Q: What does WC give for Rh2Ni (space group P-3m1)?
A: The computed bandgap energy is 0.00 eV.

Q: What does rev-vdW-DF2 give for SnGeSe2 (space group Pmc21) (+1% uniaxial strain along [100])?
A: The computed bandgap energy is 0.66 eV.

Q: What does PBEsol give for cubic Cs3AlF6 (ε_[110] = -0.5%, uniaxial)?
A: The ρ_calc is 4.578 g/cc, the mean nearest-neighbor separation is 2.212 Å, the shortest Cs–neighbor distance in the first coordination shell is 2.781 Å, the longest Cs bond length in the first coordination shell is 3.311 Å and the average strain perpendicular to the loading direction is 0.219 %.

Task: estimate the PBEsol+D3 result for Ge3Si3N8 (space group R3) (remark: doubtful: it includes the strain energy of another functional's geometry).
Answer: formation enthalpy -0.79 eV atom⁻¹

Task: estimate the PBEsol result for ordered Ge0.25Si0.75O2 (space group P3m1).
Answer: formation enthalpy -2.50 eV atom⁻¹

Task: estimate the B3LYP result for hexagonal Gd2O3.
Answer: computed bandgap energy 5.91 eV
Measurements on Gd2O3 (Ia-3) find a band gap of 5.6 eV.

Task: estimate the PBE result for MgTaReZn (space group F-43m).
Answer: density of electronic states g(E) within roughly 0.2 eV on either side of the Fermi level 0.489 states/eV per atom and ⟨vF⟩ 5.612 10⁵ m/s

Task: estimate the PBEsol result for PbGe2C3 (space group P3m1).
Answer: bulk elastic modulus 146 GPa

Task: estimate the LDA result for MoPtS4 (space group P-6m2).
Answer: density of electronic states g(E) within roughly 0.2 eV on either side of the Fermi level 0.540 states/eV per atom

Task: estimate the PBE result for an isolated sheet of VSnS4 (remark: doubtful: it includes the strain energy of another functional's geometry).
Answer: formation enthalpy -0.51 eV atom⁻¹

Task: estimate the PBE result for CdS (space group P6_3mc) (in the CdSe lattice).
Answer: electron effective mass 0.10 m_e
Experimentally, unstrained CdS (wurtzite, P63mc) has an electron mass of 0.208 m_e.

Q: What does PET-OMat-S+D3(BJ) (machine-learned potential) give for AlBN2 (space group P-6m2)?
A: The atomic volume is 12.5 A^3/atom.

Task: estimate the PBE result for an isolated sheet of MoReS4.
Answer: formation enthalpy -0.58 eV atom⁻¹

Task: estimate the r2SCAN result for LaSO (space group Cmce) ((001) biaxial strain, ε∥ = -2.25%, ε⊥ = 0).
Answer: E_strain 14.39 meV/atom and half-trace of the in-plane stress tensor (compression negative) -5.316 GPa

Task: estimate the PBEsol result for ordered Sn0.2Si0.3Ge0.5 (space group R3m).
Answer: cell parameter a 4.084 Å, unit cell dimension c 50.11 Å, ρ_calc 4.713 g/cc, mean nearest-neighbor separation 2.447 Å, shortest Ge–neighbor distance in the first coordination shell 2.393 Å and longest Ge bond length in the first coordination shell 2.640 Å

Q: What does PBE give for InMnF4 (space group P-43m) (remark: not the ground state)?
A: The formation enthalpy is -2.09 eV atom⁻¹.

Task: estimate the LDA result for Cs2MgH2F2 (space group I4/mmm) (ε_[001] = +1.5%, uniaxial).
Answer: computed smallest valence-to-conduction band gap at the same k-point 3.543 eV

Q: What does PBEsol give for anatase TiO2 (space group I4_1/amd) (ε_[001] = -2.4%, uniaxial)?
A: The cell parameter a is 3.799 Å, the unit cell dimension c is 9.323 Å, the ρ_calc is 3.943 g/cc, the mean nearest-neighbor separation is 1.934 Å, the shortest O–neighbor distance in the first coordination shell is 1.934 Å and the longest O bond length in the first coordination shell is 1.965 Å.
When unstrained TiO2 (anatase, I41/amd) is measured, a = 3.78, c = 9.51 Å (300 K) and the density is 3.9 g/cm³ (specific gravity).

Q: What does HSE06 give for ordered Mg0.75Zn0.25S (space group Cmmm)?
A: The computed bandgap energy is 2.28 eV.

Q: What does PBEsol give for CSi3 (space group P3m1)?
A: The density of electronic states g(E) within roughly 0.2 eV on either side of the Fermi level is 0.240 states/eV per atom and the ⟨vF⟩ is 5.536 10⁵ m/s.

Task: estimate the PW91 result for AuSn3 (space group I4/mmm) (remark: doubtful: it includes the strain energy of another functional's geometry).
Answer: formation enthalpy 0.08 eV atom⁻¹

Q: What does PBE+D3(BJ) give for In3GaSe3S (space group P3m1) (at 4 GPa) (remark: without LO-TO splitting)?
A: The highest optical phonon frequency at Γ is 294 cm⁻¹.

Task: estimate the GFN1-xTB (tight binding) result for ordered GaAs0.8Sb0.2 (space group I-4m2).
Answer: atomic volume 25.1 A^3/atom

Task: estimate the LDA result for ordered In0.5Ga0.5As0.5Sb0.5 (space group P3m1) (+0.8% (10-10) biaxial strain).
Answer: density of electronic states g(E) within roughly 0.2 eV on either side of the Fermi level 0.112 states/eV per atom, E_strain 0.986 meV/atom and half-trace of the in-plane stress tensor (compression negative) 0.826 GPa